Computed values

| compound | symmetry | case | method | result | measured |
|---|---|---|---|---|---|
| LiNaGeF6 | P312 | - | PET-MAD-S 1.6 (machine-learned potential) | Hill shear modulus 23.13 GPa; Young's modulus E in the Hill approximation 57.98 GPa; stiffness matrix element C11 83.23 GPa; stiffness matrix element C12 29.87 GPa; stiffness matrix element C13 21.57 GPa; stiffness matrix element C33 52.22 GPa | - |
| BaAl2ZrO6 | P-3m1 | - | DFT-PBEsol | enthalpy of formation -2.90 eV/atom | - |
| rhombohedral potassium metaniobate | R3m, #160 | +2% biaxial strain in the (11-20) plane | DFT-PBEsol | average volume per atom 13.2 Å³/atom | unstrained KNbO3 (P4mm): volume 12.98 Å³/atom (diffraction) |
| Cs2NaTa3O9 | P-3m1 | - | DFT (r2SCAN) | effective mass of electrons 0.43 m₀ | - |